Simulation summary

PET-OMat-S (machine-learned potential) gives MnP-type PtGe (space group Pnma) (-3% biaxial strain in the (001) plane) a cell volume per atom of 16.5 A^3/atom. As measured, unstrained PtGe (Pnma) has a volume of 16.08 Å³/atom (diffraction).